DFT-LDA gives matlockite PbFCl in P4/nmm a calculated Eg (direct) of 3.238 eV. Measurements on it find an optical gap of 4.59 eV (single crystal, transmission edge).
PBE0 predicts that wurtzite copper monochloride has a calculated Eg (direct) of 2.330 eV. In the lab, CuCl (zincblende, F-43m) shows a band gap of 3.43 eV (direct, Gamma6-Gamma7).
GGA-PBEsol gives Cu2InGaO4 in P-3m1 a calculated Eg (direct) of 0.991 eV.
r2SCANh predicts that In4GaAlAs6 in Cm has a calculated Eg (direct) of 0.909 eV.
GW (G0W0@PBE) gives GaAl3As4 in Amm2 (+1.2% biaxial strain in the (100) plane) a calculated Eg (direct) of 1.795 eV. Measurements on unstrained Ga0.25Al0.75As (alloy, F-43m) find a smallest direct gap of 2.42 eV (300 K, Schottky barrier photoresponse).
vdW-DF2 predicts that barium indium niobate (Ba2InNbO6) in P4/mmm ((001)-plane biaxial strain: -1%) has a calculated Eg (direct) of 1.387 eV.
HSE06@PBE gives stibiocolumbite (SbNbO4) (ε_biax = +1% in the (001) plane, all other strains zero) a calculated Eg (direct) of 4.170 eV. In the lab, unstrained SbNbO4 (Pna21) shows a band gap of 3.12 eV (powder).
PBE+D3 predicts that CdZnS2 in Ima2 ((100)-plane biaxial strain: -3%) has a calculated Eg (direct) of 1.413 eV.
PBE+D3(BJ) predicts that Bi2SbTe3 in P3m1 ((0001)-plane biaxial strain: -1%) (remark: doubtful: the k-points may have missed a band edge, or a crossing of bands) has a calculated Eg (direct) of 0.249 eV.
HSE06@PBE predicts that Ca3PF3 in Pm-3m has a calculated Eg (direct) of 3.431 eV.
GW (G0W0@LDA) predicts that tetragonal barium metatitanate has a calculated Eg (direct) of 3.908 eV. Experiment gives BaTiO3 (P4mm) a smallest direct gap of 3.13 eV (tetragonal, single crystal, 298 K, from k^2 extrapolation, optical absorption edge).
HSE predicts that HgGeSe2 in Pmn2_1 ((001)-plane biaxial strain: -1.2%) has a calculated Eg (direct) of 0.971 eV.
r²SCAN gives ScGaN2 in R-3m (with the lattice vectors of ScInN2) a calculated Eg (direct) of 2.442 eV.
HSE06@PBE gives tin(IV) oxide (SnO2) in P6_222 a calculated Eg (direct) of 3.807 eV. As measured, SnO2 (P42/mnm) has a band gap of 3.5 eV (approximate).
DFT-LDA gives Ga4SbAs3 in P-43m (+3% [110] uniaxial strain) (remark: doubtful: the gap is so narrow that the bands may be crossed or inverted) a calculated Eg (direct) of 0.050 eV. Experiment gives GaAs0.75Sb0.25 (alloy, F-43m) a band gap of 1.08 eV (film, 300 K, photoemission).
GW (G0W0@PBE) gives antifluorite dipotassium monosulfide a calculated Eg (direct) of 4.602 eV.
HSE03 gives VPO5 in P4/nmm a calculated Eg (direct) of 3.042 eV.
PBE0 predicts that GaAlN2 in P3m1 has a calculated Eg (direct) of 4.920 eV.
HSE03 predicts that Sc2AlN3 in P-3m1 (under 3 GPa) has a calculated Eg (direct) of 2.857 eV.
GGA-PBEsol gives orthorhombic zinc monoantimonide in Pbca (+2% strain along [100], no Poisson relaxation) (remark: doubtful: the gap is so narrow that the bands may be crossed or inverted) a calculated Eg (direct) of 0.356 eV.
HSEsol gives a nanosheet of tungsten(IV) telluride (WTe2) (both in-plane lattice constants changed by +1%) a calculated Eg (direct) of 1.516 eV.
GW (G0W0@PBE) gives BaLaScO4 in I4mm a calculated Eg (direct) of 4.861 eV.
r2SCAN0 predicts that MgCdSe2 in R3m (with the lattice vectors of MgZnSe2) has a calculated Eg (direct) of 3.797 eV.
PBE0@PBE predicts that InGaN2 in P3m1 has a calculated Eg (direct) of 1.914 eV. Experiment gives In0.5Ga0.5N (alloy, wurtzite, P63mc) a band gap of 1.75 eV (film, 295 K, optical absorption).
PBE0@PBE gives KMgBO3 in P6_3/mmc a calculated Eg (direct) of 6.859 eV.
HSEsol predicts that zinc-blende SiGe in F-43m has a calculated Eg (direct) of 2.072 eV.
GGA-PBEsol gives Pb2TiZrO6 in Amm2 a calculated Eg (direct) of 2.199 eV.
DFT-LDA gives K3CuCr2O8 in P-3m1 a calculated Eg (direct) of 1.152 eV.
HSE06@PBE gives Ge2SSe in Pmn2_1 ((010)-plane biaxial strain: -1.2%) a calculated Eg (direct) of 1.502 eV. When unstrained Ge2SSe (alloy, Pnma) is measured, the smallest direct gap is 1.38 eV (polarised absorption and photoreflectance).
HSE06@PBE gives HfGeSi4N8 in Pm ((001)-plane biaxial strain: -1.2%) a calculated Eg (direct) of 4.109 eV.
WC predicts that InYO3 in P3m1 has a calculated Eg (direct) of 1.983 eV.
PBE+D3(BJ) predicts that TiSn2S6 in P-3m1 (ε_biax = +2.4% in the (0001) plane, all other strains zero) has a calculated Eg (direct) of 0.462 eV.